We ran MACE-MPA-0 (machine-learned potential) on TaBiSe4 (space group No. 65) and found that its V/N is 28 Å^3/atom. We ran r2SCAN meta-GGA on anatase-type ZrO2 (space group No. 141) and found that its Voigt–Reuss–Hill shear modulus is 39.82 GPa, its Young's modulus (Voigt–Reuss–Hill average) is 111.5 GPa, its relative energy (rutile phase = 0) is -13.80 meV per atom, its ν (Hill average) is 0.400 and its longitudinal wave velocity of the polycrystalline aggregate is 7.092 km/s. In experiments on ZrO2 (monoclinic, P21/c), the shear modulus is 96 GPa (polycrystal, 298 K). In experiments on ZrO2 (phase not stated), the Young's modulus is 205 GPa (298 K), the Poisson's ratio is 0.31 (ceramic, sintered) and the longitudinal speed of sound is 7020 m/s (ceramic, sample density 5.70 g/cm3). We ran PET-MAD-S 1.6 (machine-learned potential) on β-tin Si and found that its V/N is 15 Å^3/atom. Measurements on Si (Fd-3m) find a volume of 20.02 Å³/atom (298 K, diffraction). We ran DFT (PBE) on NbTaO5 (space group No. 26) and found that its a is 3.601 angstrom, its b lattice parameter is 5.757 angstrom, its length of lattice vector c is 12.05 angstrom, its density is 4.705 g/cm^3, its average nearest-neighbor distance is 1.864 angstrom and its shortest Ta–neighbor distance in the first coordination shell is 1.820 angstrom. We ran DFT (PBEsol) on Nb2ZrN3 (space group No. 164) and found that its V/N is 11 Å^3/atom. When AlGaInSb3 (space group No. 8) is calculated with DFT (PBE), the V/N is 32 Å^3/atom. When HfSeTe (space group No. 156) is calculated with PBE+D3(BJ), the V/N is 26 Å^3/atom. When TaYO4 (space group No. 15) is calculated with r2SCAN meta-GGA, the V/N is 22 Å^3/atom. In experiments on TaYO4 (P2/c), the volume is 12.22 Å³/atom (diffraction). We ran r2SCAN meta-GGA on SnTi2SrO6 (space group No. 123) and found that its V/N is 12 Å^3/atom. We ran PET-OMat-S (machine-learned potential) on a two-dimensional (2D) nanosheet of ordered TiCl1.5Br1.5 and found that its frequency of the lowest Γ-point optical mode (negative values denote imaginary frequencies) is 16.46 1/cm. We ran LDA+SOC on Au3RbSe2 (space group No. 164) (+3.6% isotropic strain within the (0001) plane) and found that its m_e* is 0.30 m_0. When a two-dimensional (2D) nanosheet of ordered W0.5Mo0.5S2 (+3% equibiaxial in-plane strain) is calculated with LDA+SOC, the CBM depth below vacuum is 4.7 eV. When SnVSe4 (space group No. 164) is calculated with DFT (PBE), the D(E) averaged from about 0.2 eV below to about 0.2 eV above E_F is 0.444 states/eV per atom, the electron spin polarization in an energy window around E_F is 69.46 % and the maximum spin magnetic moment on a single atom is 1.674 μ_B. When Zn5CdO6 (space group No. 25) (+2.4% biaxial strain parallel to (001), zero out-of-plane strain) is calculated with DFT (PBE) (remark: doubtful), the energy difference ΔE with respect to the unstrained lattice is 10.99 meV per atom. When MgSiN2 (space group R3m) is calculated with r2SCAN meta-GGA, the calculated band gap is 1.9 eV. Experimentally, MgSiN2 (wurtzite-type superstructure, orthorhombic, Pna21) has a band gap of 5.6 eV (powder, X-ray absorption and emission spectroscopy). We ran LAK on SnSi2Ge3 (space group Cm) (Cm order) and found that its m_e* is 0.08 m_0. When wurtzite GaAs is calculated with PBE0@PBE, the calculated band gap is 1.9 eV. When GaAs (ZnS type, F-43m) is measured, the band gap is 1.35 eV (298 K). When ScInO3 (space group No. 12) (+3% isotropic strain within the (010) plane) is calculated with DFT (PBE), the distance from Sc to its farthest first-shell neighbor is 2.325 angstrom and the (010) out-of-plane strain is -1.774 %. We ran DFT (PBE) on NbZrO4 (space group No. 123) and found that its D(E) averaged from about 0.2 eV below to about 0.2 eV above E_F is 0.757 states/eV per atom. We ran CHGNet 0.3.0+D3(BJ) (machine-learned potential) on ordered W0.75Mo0.25Se2 (space group No. 25) (-2% isotropic strain within the (010) plane) and found that its energy difference ΔE with respect to the unstrained lattice is 12.85 meV per atom and its average in-plane normal stress (+ tensile, − compressive) is -4.887 GPa. When LiC (space group Immm) (+1% biaxial strain in the (010) plane) is calculated with GLLB-SC (remark: doubtful: the differences between the cells may be largely numerical noise or rounding), the hole effective mass m_h* harmonically averaged over directions is 2.003 m_0. When PbS2O5 (space group No. 14) (+1% isotropic strain within the (001) plane) is calculated with DFT (PBEsol), the a is 4.519 angstrom, the b lattice parameter is 9.354 angstrom, the length of lattice vector c is 11.94 angstrom, the density is 4.882 g/cm^3, the average nearest-neighbor distance is 1.654 angstrom and the shortest Pb–neighbor distance in the first coordination shell is 2.484 angstrom. When FeRuBi2O6 (space group No. 146) (under uniaxial strain of +1.6% in the [0001] direction, other dimensions fixed) is calculated with DFT (PBE), the average nearest-neighbor distance is 2.089 angstrom, the shortest Ru–neighbor distance in the first coordination shell is 2.054 angstrom and the distance from Ru to its farthest first-shell neighbor is 2.055 angstrom. We ran r2SCAN meta-GGA on AlY3O6 (space group No. 148) (remark: doubtful) and found that its hole effective mass m_h* harmonically averaged over directions is 2.117 m_0.